{"formula": "La6Sn3O2", "sg": "I4/mmm", "xc": "r2SCAN", "volume [Å³/atom]": 29}
{"formula": "FeRu5Si4", "sg": "P4/mmm, no. 123", "xc": "HSE06", "remark": "not the ground state", "volume [Å³/atom]": 12}
{"formula": "SrRhAg2F8", "sg": "I-4m2, no. 119", "case": "under an applied pressure of 8 GPa", "xc": "PET-OMat-S (machine-learned potential)", "volume [Å³/atom]": 13}
{"formula": "Cs5HF4", "sg": "C2/m, no. 12", "xc": "PBEsol", "volume [Å³/atom]": 27}
{"formula": "ZrRuCoGa", "sg": "F-43m, no. 216", "xc": "LDA", "volume [Å³/atom]": 14}
{"formula": "Cs2O", "sg": "Pnnm", "xc": "SCAN", "volume [Å³/atom]": 33, "experiment": "Cs2O (R-3m): volume = 33.10 Å³/atom (diffraction)"}
{"formula": "Ga5Al3Te3Se5", "sg": "P3m1, no. 156", "xc": "r2SCAN+D3(BJ)", "volume [Å³/atom]": 27}
{"formula": "L12 Pt3Ge", "sg": "Pm-3m", "xc": "r2SCAN", "volume [Å³/atom]": 15}
{"formula": "SbSeI", "sg": "Pnma", "case": "+2.25% biaxial strain in the (001) plane", "xc": "PET-MAD-S 1.6+D3(BJ) (machine-learned potential)", "volume [Å³/atom]": 33, "experiment": "unstrained SbSeI (Pnma): volume = 31.15 Å³/atom (diffraction)"}
{"formula": "NaCuSe", "sg": "Cmme, no. 67", "case": "ε_biax = +2% in the (001) plane", "xc": "PBEsol", "volume [Å³/atom]": 24, "experiment": "unstrained NaCuSe (P4/nmm): volume = 19.11 Å³/atom (diffraction)"}
{"formula": "Co4AgRu5", "sg": "P4/mmm, no. 123", "xc": "PBEsol", "volume [Å³/atom]": 12}
{"formula": "PbHgSe2", "sg": "P4/mmm, no. 123", "xc": "r2SCAN", "volume [Å³/atom]": 27}
{"formula": "NaTiS2", "sg": "P-3m1, no. 164", "xc": "revTPSS", "volume [Å³/atom]": 18, "experiment": "NaTiS2 (R-3m): volume = 17.87 Å³/atom (diffraction)"}
{"formula": "ordered PtS1.6Se0.4", "sg": "P-3m1, no. 164", "case": "under an applied pressure of 0.5 GPa", "xc": "HSE06+D3", "volume [Å³/atom]": 19}
{"formula": "Ni6CuGe", "sg": "P-6m2, no. 187", "xc": "PBEsol", "volume [Å³/atom]": 11}
{"formula": "Pd2Pt6Zr", "sg": "Imm2, no. 44", "xc": "PBEsol", "volume [Å³/atom]": 15}
{"formula": "CS2", "sg": "Cmce", "case": "at 2 GPa", "xc": "r2SCAN+D4", "volume [Å³/atom]": 22}
{"formula": "Sn3Ge3SeS3Te2", "sg": "P1, no. 1", "case": "P1 ordered phase, 38% dissimilar pairs", "xc": "PET-OMAD-S (machine-learned potential)", "volume [Å³/atom]": 25}
{"formula": "PdCo2RhO6", "sg": "R3, no. 146", "case": "R3 ordered phase, 25% dissimilar pairs", "xc": "CHGNet 0.3.0 (machine-learned potential)", "volume [Å³/atom]": 11}
{"formula": "Ba3C", "sg": "Cmme, no. 67", "xc": "PBEsol", "volume [Å³/atom]": 38}
{"formula": "HfSnO4", "sg": "P-4m2, no. 115", "case": "under an applied pressure of 3 GPa", "xc": "PBEsol", "volume [Å³/atom]": 11}
{"formula": "Ti4CdSiC2", "sg": "P-6m2, no. 187", "xc": "PBEsol", "volume [Å³/atom]": 14}
{"formula": "MoMnAs", "sg": "P-43m, no. 215", "case": "[110] axis strained uniaxially by -0.75%", "xc": "r2SCAN", "volume [Å³/atom]": 15}
{"formula": "CuPt-ordered InAs0.5Sb0.5", "xc": "PBEsol", "volume [Å³/atom]": 31}
{"formula": "Ti3NbC2N2", "sg": "R3m, no. 160", "case": "[11-20] axis strained uniaxially by -1.5%", "xc": "GFN1-xTB (tight binding)", "volume [Å³/atom]": 9}
{"formula": "Ca2SnO4", "sg": "Pbam, no. 55", "case": "ε_biax = +2% in the (100) plane", "xc": "rigid-ion Morse (force field)", "volume [Å³/atom]": 14, "experiment": "unstrained Ca2SnO4 (Pbam): volume = 13.02 Å³/atom (diffraction)"}
{"formula": "MoPd7Pt", "sg": "Imm2, no. 44", "xc": "PET-OMat-S (machine-learned potential)", "volume [Å³/atom]": 15}
{"formula": "LiFe3C", "sg": "Pm-3m", "xc": "PBEsol", "volume [Å³/atom]": 10}
{"formula": "Hf3Pd2Pb3", "sg": "P-62m, no. 189", "xc": "HSE03", "volume [Å³/atom]": 21}
{"formula": "antiperovskite Li3SeH", "case": "ε_biax = -0.5% in the (111) plane", "xc": "SG4", "volume [Å³/atom]": 12}
{"formula": "ZrSe2O6", "sg": "P-3m1, no. 164", "xc": "r2SCAN+D3(BJ)", "volume [Å³/atom]": 16}
{"formula": "Ti2NbCo8Al", "sg": "Fmmm", "case": "-1% biaxial strain in the (001) plane", "xc": "PET-OMAD-S (machine-learned potential)", "volume [Å³/atom]": 11}